DFT results

compound	symmetry	functional	volume [Å³/atom]	measured
C15H11BF2N2	C2/c, no. 15	r²SCAN+rVV10	9.8	-
Br12Cs4Pb3Pu	C2/m, no. 12	r²SCAN+U	41.2	-
Al2Cl8GaIn	P-3m1, no. 164	r²SCAN+rVV10	33.5	-
CuCr4SnSe8	F-43m	r2SCAN	21.9	-
C10H6O4	P2_1/c, no. 14	r²SCAN+rVV10	9.5	volume 10.03 Å³/atom (120 K, diffraction)
Au3FrRb2Sb2	R-3m, no. 166	r²SCAN+rVV10	33.5	-
Fe2LaNSi	Cmcm, no. 63	r2SCAN	14.9	-
I6InRb2Tm	R-3, no. 148	r²SCAN+rVV10	45.3	-
C16H14N2O3	P-1, no. 2	r²SCAN+rVV10	9.3	-
La2RhZn	P2/m	r2SCAN	25.1	-
Ba10Sr6Ca	P-31m	r2SCAN	63.1	-
Ba3O12Sb2SrY2	R3, no. 146	r2SCAN	14.8	-
Sc3In2Al	P4/mmm	r2SCAN	21.3	-
AgAuF4	I4/mcm, no. 140	r2SCAN	14.7	volume 15.12 Å³/atom (diffraction)
Hf2Pd4Sb4Ti	I-42m, no. 121	r2SCAN	22.1	-
PdPtSr2Zn	Imm2, no. 44	r2SCAN	23.7	-
ClCsCu3O10V2Zn2	C2, no. 5	r²SCAN+U	15.6	-
CuO8P2Zn2	P-1, no. 2	r2SCAN	11.1	-
SrPd2GeSi	I4mm	r2SCAN	19.2	-
Pt5V3	P4/mmm, no. 123	r2SCAN	14.4	-
Nb3Mo2Ir	Cmmm	r2SCAN	16.5	-
Fr2AgCmBr6	Fm-3m, no. 225	r²SCAN+rVV10	36.0	-
K3NpSb2Te6	C2/m	r²SCAN+rVV10	35.7	-
Ti6CN3	P21/m	r2SCAN	11.1	-